r2SCAN0 gives copper diphosphide (CuP2) (space group P21/c) a formation energy of -0.22 eV per atom. In experiments on it, the formation enthalpy is -121 kJ/mol (298.15 K).

r2SCAN0 predicts that kesterite CZTS (at the r2SCAN geometry) has a calculated bandgap energy of 2.18 eV.

rev-vdW-DF2 predicts that yellow-phase cesium tin iodide (space group Pnma) has a cell volume per atom of 43.6 A^3/atom. Experimentally, it has a volume of 43.59 Å³/atom (300 K, diffraction).

optB88-vdW predicts that palladium iodate (Pd(IO3)2) (space group Pbca) has an a-axis length of 5.792 Å, a lattice parameter b of 6.028 Å and a lattice parameter c of 15.202 Å. Experiment gives it a = 5.839, b = 6.037, c = 15.071 Å (293 K, diffraction, on the paper's own axes).

r2SCAN+D3 predicts that rock salt potassium chloride has a calculated bandgap energy of 5.92 eV. Experiment gives KCl (Fm-3m) a band gap of 8.4 eV (direct).

r2SCANh gives mixed-valence perovskite CsAuCl3 a cell volume per atom of 30.8 A^3/atom. Measurements on it find a volume of 30.49 Å³/atom (diffraction).

PBE+U gives zircon-type terbium vanadate a cell volume per atom of 13.8 A^3/atom. Experiment gives TbVO4 (I41/amd) a volume of 13.58 Å³/atom (diffraction).

GGA-PBEsol predicts that BaLa2In2S7 (space group Pbam) has an a-axis length of 11.488 Å, a lattice parameter b of 12.256 Å and a lattice parameter c of 4.046 Å.

vdW-DF3-opt2 predicts that beta′-MgAg has an a-axis length of 3.302 Å. Experimentally, it has a = 3.287 Å (CsCl type (B2)).

r2SCAN0 predicts that braunite Mn7SiO12 has an incompressibility of 204 GPa.

MS2 predicts that double perovskite barium magnesium tungstate (space group Fm-3m) has a calculated bandgap energy of 3.15 eV.

HSE gives BiMn2O5 (space group Pbam) a calculated bandgap energy of 2.91 eV. In the lab, it shows a band gap of 1.2 eV (approximate value).

LDA gives SmScO3 (space group Pnma) (remark: of the electrons alone, at long wavelengths) a refractive index of 2.21 and a birefringence of 0.0631. Experimentally, SmScO3 (Pnma) has a refractive index of 2.07 (film, ellipsometry at 400 nm).

revPBE+D3 gives zincochromite (zinc chromite) (remark: the highest of several) a LO(Γ) frequency of 661 cm⁻¹.

LDA gives pseudowollastonite-type strontium metasilicate a calculated minimum direct energy gap of 4.77 eV.

RPBE predicts that rock salt sodium bromide has an a-axis length of 6.192 Å. Measurements on NaBr (Fm-3m) find a = 5.96 Å (rock-salt (B1), 298 K).